W2Mo (P-3m1, no. 164), +1.5% biaxial strain in the (0001) plane; PBEsol (remark: without LO-TO splitting); highest phonon wavenumber at q = 0 (without LO–TO splitting): 219 cm^-1
Bi2O2Se (I4/mmm), +2.4% biaxial strain in the (110) plane; PBEsol (remark: without LO-TO splitting); highest phonon wavenumber at q = 0 (without LO–TO splitting): 444 cm^-1
CaMgAsCl (Pmm2, no. 25); SevenNet-0 (machine-learned potential) (remark: without LO-TO splitting); highest phonon wavenumber at q = 0 (without LO–TO splitting): 298 cm^-1
BiNiO3 (R3c); SevenNet-l3i5 (machine-learned potential) (remark: doubtful: it relaxed to a cell whose proportions differ from the given one's by over 8%; without LO-TO splitting); highest phonon wavenumber at q = 0 (without LO–TO splitting): 405 cm^-1
TaRuN2 (P-6m2, no. 187); PBEsol (remark: without LO-TO splitting); highest phonon wavenumber at q = 0 (without LO–TO splitting): 593 cm^-1
Al2AsSb (R3m), +3.6% shear strain between [0001] and [1-100]; PET-OMat-S (machine-learned potential) (remark: without LO-TO splitting); highest phonon wavenumber at q = 0 (without LO–TO splitting): 348 cm^-1
CsCl-type LiPd (Pm-3m, no. 221); PBEsol (remark: doubtful; without LO-TO splitting); highest phonon wavenumber at q = 0 (without LO–TO splitting): 396 cm^-1
InBNP (P3m1, no. 156), at 8 GPa; PBE+D3 (remark: without LO-TO splitting); highest phonon wavenumber at q = 0 (without LO–TO splitting): 961 cm^-1
InGaSb2 (P3m1); PBE (remark: without LO-TO splitting); highest phonon wavenumber at q = 0 (without LO–TO splitting): 198 cm^-1
TiSiCSn (Pmm2, no. 25); PET-OMat-S (machine-learned potential) (remark: without LO-TO splitting); highest phonon wavenumber at q = 0 (without LO–TO splitting): 797 cm^-1
CdI2-type nickel dioxide, +0.75% biaxial strain in the (0001) plane; LDA (remark: without LO-TO splitting); highest phonon wavenumber at q = 0 (without LO–TO splitting): 654 cm^-1
chalcopyrite magnesium silicon nitride; PBE (remark: without LO-TO splitting); highest phonon wavenumber at q = 0 (without LO–TO splitting): 850 cm^-1; vs experiment: MgSiN2 (wurtzite-derived orthorhombic, Pna21): highest zone-centre phonon = 1026 cm⁻¹ (powder, Raman)
indium phosphide (InP) (P6_3mc, no. 186), on the lattice of InAs; PBE (remark: without LO-TO splitting); highest phonon wavenumber at q = 0 (without LO–TO splitting): 270 cm^-1; vs experiment: unstrained InP (zinc blende (B3), F-43m): highest zone-centre phonon = 306.9 cm⁻¹ (confocal micro-Raman)
MgCu2-type ScNi2; PBEsol (remark: without LO-TO splitting); highest phonon wavenumber at q = 0 (without LO–TO splitting): 342 cm^-1
Hf6GaPb (Pm-3, no. 200); MACE-MPA-0 (machine-learned potential) (remark: without LO-TO splitting); highest phonon wavenumber at q = 0 (without LO–TO splitting): 166 cm^-1
AlB2-type LuB2 (P6/mmm); r2SCAN (remark: without LO-TO splitting); highest phonon wavenumber at q = 0 (without LO–TO splitting): 691 cm^-1